| crystal | symmetry | observed | method | average volume per atom [Å³ per atom] |
|---|---|---|---|---|
| orthorhombic YTeBr | No. 59 | - | HSE06+D3 | 35.4 |
| rock-salt yttrium monoantimonide | No. 225 | volume = 29.28 Å³/atom (diffraction) | r²SCAN | 30.0 |
| B2 VRu | Pm-3m | volume = 13.37 Å³/atom (diffraction) | r2SCAN-L | 13.5 |
| Hf2Ta3NbW2Si4 | Pm | - | PET-OMAD-S (machine-learned potential) | 15.9 |
| orthorhombic LaPtAu3 | No. 44 | - | r²SCAN | 21.1 |
| BaPd4B | Pnma | - | SevenNet-0 (machine-learned potential) | 18.2 |
| trigonal InGaP2 | No. 156 | - | r²SCAN | 22.9 |
| orthorhombic Ir12NiRu3 | No. 71 | - | r²SCAN | 14.0 |